DFT results

zinc-blende GaSb (F-43m) / BLYP / a-axis lattice constant: 6.353 Å; vs experiment: a = 6.095 Å (diamond-like)
orthorhombic lead hafnate (Pbam, #55) / rVV10 / bulk modulus B0: 132 GPa; vs experiment: bulk modulus = 142 GPa (orthorhombic perovskite)
In4 P6 S18 (P21/c, #14) / GGA-PBEsol / heat of formation: -0.39 eV atom⁻¹
α-diplatinum silicide / r²SCAN / volume per atom: 15.4 Å³/atom; vs experiment: volume = 15.49 Å³/atom (diffraction)
Al1 N3 Ti4 (P63/mmc, #194) / r2SCAN+rVV10 / elastic stiffness coefficient c33: 400 GPa / elastic stiffness coefficient c44: 174 GPa / elastic stiffness coefficient c66: 167 GPa
siderite (FeCO3) (R-3c) / GGA-PBE / volume per atom: 9.9 Å³/atom; vs experiment: volume = 9.75 Å³/atom (diffraction)
FeB-type MnB (Pnma) / r2SCAN+D4 / magnetic moment: 1.03 μB per atom; vs experiment: saturation moment per atom = 0.97 μB (0 K)
chalcopyrite CdGeAs2 (I-42d), on the r2SCAN+rVV10 structure / TASK / computed bandgap: 0.60 eV; vs experiment: band gap = 0.55 eV (chalcopyrite)